According to r2SCAN+rVV10, Cu2Fe2La3Si4 in Immm, #71 has a DOS within ~0.4 eV of E_F of 0.637 states/eV per atom.

According to LDA, Ge3O4(010) surface in Pbam, #55 (slab thickness = 8.4 Å) (remark: doubtful: it includes the strain energy of another functional's geometry) has a surface energy γ of 0.51 J/m^2.

At the OFR2 level, the Al_Mg defect (next to 4 Ir and 10 Mg) in AgIr2Mg6 in P-3m1, #164 (sublattice concentration 1/24) (remark: doubtful: it includes the strain energy of another functional's geometry) shows a ΔE_sub of -0.28 eV.

According to PBEsol, the V_Se^0 defect (site 3 of 3) in a sheet of ordered Hf0.75Ti0.25S1.25Se0.75 (simulation box of 36 atoms) (remark: doubtful) has a work function Φ of 5.06 eV.

According to LDA, the (001) surface of CoNiSi in Pnma (10.5 Å film) has a DOS within ~0.2 eV of E_F of 0.955 states/eV per atom.

At the HSE06 level, the V_Ge^0 defect in CuGePSe in R3m, #160 (simulation box of 28 atoms) shows a DOS within ~0.4 eV of E_F of 0.319 states/eV per atom.

According to r2SCAN, GePdY2(010) surface in P2_1/m, #11 (slab thickness = 12.8 Å) has a mean nearest-neighbour distance of 2.804 angstrom, a geometric slab thickness excluding atomic radii of 10.81 angstrom and a minimum distance between any two atoms of 2.760 angstrom.

According to PBEsol, CaMn2Sb2(11-20) surface in P-3m1, #164 (slab thickness = 6.3 Å) (remark: not the ground state) has a mean nearest-neighbour distance of 2.630 angstrom, a geometric slab thickness excluding atomic radii of 4.698 angstrom and a minimum distance between any two atoms of 2.414 angstrom.

According to HSE06, Mo3Si4Zr2 in P2_1/c, #14 has a computed band gap of 0.00 eV.

At the vdW-DF3-opt2 level, Pt substituting for In in InTe in Fm-3m (1 in 16) (remark: doubtful) shows a ΔE_sub of 0.43 eV.

According to r2SCAN+rVV10, AuScSi(11-20) surface in P-6m2, #187 (slab thickness = 4.2 Å) (remark: doubtful: it includes the strain energy of another functional's geometry) has a surface energy γ of 1.74 J/m^2.

According to N12, the In_Ag defect in Ag2Au3Sn2 in C2/m, #12 (sublattice concentration 1/8) has a DOS within ~0.4 eV of E_F of 0.309 states/eV per atom.

According to rev-vdW-DF2, BaCuSe2(001) surface in P4/nmm, #129 (slab thickness = 9.4 Å) has a work function Φ of 4.88 eV.

According to SCAN+rVV10, MoO6Sc2(001) surface in P4_2/mnm, #136 (slab thickness = 13.9 Å) has an electron affinity χ of 2.47 eV.

According to PBEsol, a neutral I vacancy (2-fold site) in Zr6CI12 in R-3 (38-atom cell) (remark: doubtful) has a computed widest gap in the density of states around E_F of 0.697 eV.

According to r2SCAN, the O_N defect (site 1 of 2) in CN2Zr3 in P-6m2, #187 (sublattice concentration 1/12) has a unit-cell edge length a of 3.222 angstrom, a unit-cell edge length c of 16.58 angstrom, a mean distance between the dopant and its 6 nearest neighbours of 2.353 angstrom and a relative change in mean atomic volume of 0.063 %.

According to r2SCAN, AsLuPt5 in P4/mmm, #123 has a DOS within ~0.4 eV of E_F of 0.253 states/eV per atom.

According to HSE06, ordered Mg0.25Cd0.75S0.25Se0.75 in Cm, #8 has a volume of 27.4 Å^3/atom.

According to MS2, GaBAl3N5 in Cm has a conduction-band effective mass of 0.38 m0.

At the r2SCAN level, GeIrMnTi in F-43m, #216 (remark: doubtful: it includes the strain energy of another functional's geometry) shows a formation energy from the elements of -0.52 eV atom⁻¹.

According to rev-vdW-DF2, the Ge_Nb defect in 2H-NbS2 (sublattice concentration 1/8) (remark: doubtful: it includes the strain energy of another functional's geometry) has a ΔE_sub of 4.46 eV.

At the BLYP level, FeIrRhSc(110) surface in F-43m, #216 (slab thickness = 8.7 Å) shows a work function Φ of 3.47 eV.

At the r2SCAN level, the (100) surface of Ca2Pb in Pnma (14.7 Å film) (remark: doubtful: it includes the strain energy of another functional's geometry) shows a surface energy γ of 0.62 J/m^2.

At the EAM (force field) level, CoPd2Pt2 in I4/mmm, #139 (remark: without LO-TO splitting) shows a highest-frequency Γ mode without LO–TO splitting of 242 cm-1.

According to r2SCAN, the Bi_La^0 defect in BiLa2SbTe2 in P-4m2, #115 (24-atom cell, chemical potentials of the pure elements) has a defect formation enthalpy ΔH_f of 4.72 eV.

According to HSE06, Fe4RuTi5 in P4/mmm, #123 has a DOS within ~0.4 eV of E_F of 0.147 states/eV per atom.

According to HSE06, F6MgPd(10-10) surface in R-3, #148 (slab thickness = 4.3 Å) has an electron affinity χ of 7.92 eV.

At the MACE-MPA-0 (machine-learned potential) level, Al8AuCaCu3 in C2/m, #12 shows a K_0 of 101 GPa.

At the PBEsol level, the Cr_V defect in Fe3VZr2 in P6_3/mmc, #194 (sublattice concentration 1/6) shows a DOS within ~0.4 eV of E_F of 1.173 states/eV per atom, a spin polarisation near the Fermi level of -13.96 %, a total spin moment m_s of the cell of 13.73 Bohr magnetons and a max. atomic spin moment m_s of 1.125 Bohr magnetons.

At the PBEsol level, Ba2Bi5As in Cm shows a DOS within ~0.4 eV of E_F of 0.328 states/eV per atom and an enthalpy of mixing ΔH_mix from the C2/m end members BaAs3 and BaBi3 of 35.33 meV per atom.

According to r2SCAN, a film with its surfaces parallel to the (110) planes of Al2MnV (thickness ≈ 12 Å) (remark: doubtful) has a net magnetic moment μ of 0.18 μ_B/atom.

According to AM05, Sr2SnO4 in Fddd has a computed band gap of 2.45 eV. In experiments on Sr2SnO4 (Cmce), the optical gap is 4.6 eV (roughly, at an unstated temperature, by optical absorption).